Simulation summary

PET-OMat-S (machine-learned potential) predicts that TiCu (P-6m2) has an average volume per atom of 14.4 A^3/atom. Experiment gives TiCu (P4/mmm) a volume of 14.08 Å³/atom (diffraction).
PET-OMat-S (machine-learned potential) gives PtNi3Si4 (Pm) an average volume per atom of 13.0 A^3/atom.